formula	space group	case	functional	remark	computed band gap [eV]	experiment
Pd<sub>6</sub>CuAuIn<sub>2</sub>	P-1, #2	(2,2) superlattice	HSE06	-	0.0	-
ordered CaGa<sub>2</sub>Sn<sub>0.5</sub>Ge<sub>0.5</sub>	Cmmm, #65	-	HSE06	-	0.0	-
Nb6TeS	F4132	2 + 2 superlattice	HSE06	-	0.0	-
ZnSnTe<sub>2</sub>	R-3m, #166	(1,1) superlattice	r2SCAN	-	0.0	-
U<sub>2</sub>BiSbTe<sub>2</sub>	P-4m2, #115	(1,1) superlattice	HSE06	-	0.0	-
AgGa3AsPSe2	Pm	2 + 2 superlattice	ωB97X	-	5.6	-
CaO<sub>2</sub> (calcium dioxide)	I4/mmm, #139	-	PBEsol+D3(BJ)	-	3.0	-
MnCrB2	P2/c	2 + 2 superlattice	PBEsol	-	0.0	-
HfTiCSi	Pm, #6	-	vdW-DF-cx	-	0.0	-
KBaSb	P63/mmc	-	HSEsol	-	0.7	-
VC (vanadium(IV) carbide)	P6<sub>3</sub>/mmc, #194	-	PBEsol	-	0.0	VC (NaCl type, Fm-3m): band gap 0 eV (a metal, no gap)
BaLa<sub>2</sub>Co	R3m, #160	-	HISS	-	0.0	-
SrCaF4	P4/mmm	3 + 3 superlattice	HSE06	-	9.0	-
Ru<sub>3</sub>AsP	P-3m1, #164	(2,2) superlattice	rev-vdW-DF2	-	0.0	-
Cd<sub>4</sub>CoCu<sub>3</sub>	P4/mmm, #123	-	LDA	-	0.0	-
AgAu	P4/nmm, #129	(4,4) superlattice	WC	-	0.0	-
δ-tungsten mononitride	P-6m2, #187	-	LDA	-	0.0	-
ordered Mo<sub>0.5</sub>W<sub>0.5</sub>N<sub>2</sub>	P-6m2, #187	(2,2) superlattice	HSE06	-	1.3	-
ordered KIn<sub>0.5</sub>Ga<sub>0.5</sub>S<sub>2</sub>	P1, #1	(2,2) superlattice	HSE06	doubtful: the cells may differ in a second way, such as a distortion that only some of them made, so their differences needn't come from the stated change	3.6	-
MnSeS	P-3m1	4 + 4 superlattice	r2SCAN+rVV10	-	0.0	-
MoFeIr<sub>2</sub>	P4/mmm, #123	-	HSE06	-	0.0	-
K<sub>2</sub>TiCl<sub>5</sub>	P4/mmm, #123	-	r2SCAN	-	0.0	-
InAl2GaAs2Sb2	P1	-	HSE06	-	1.4	-
Rh2BiSbS2	P21	4 + 4 superlattice	HSE06	-	1.2	-
CaMgPN<sub>3</sub>	Cm, #8	(2,2) superlattice	HSE06	-	4.1	-
AuSn<sub>2</sub>	Fm-3m, #225	-	HSE06	-	0.0	AuSn2 (Pbca): band gap 0 eV (a metal, no gap)
LaFeGe	P4/nmm, #129	-	HSE06	-	0.0	-
AgAuCu<sub>4</sub>	C2/m, #12	(2,2) superlattice	BEEF-vdW	-	0.0	-
SnSe	P21/m	-	HSE06	-	0.6	SnSe (orthorhombic Pnma layered): band gap 0.86 eV (300 K, earlier reports)
NdPt<sub>2</sub>Si<sub>2</sub>	I4/mmm, #139	-	PBEsol+SOC	-	0.0	-
BeCu<sub>2</sub>SiSe<sub>4</sub>	Amm2, #38	-	LDA	-	0.0	-
ZrHfCrSe	Pmma, #51	(2,2) superlattice	PBEsol	-	0.0	-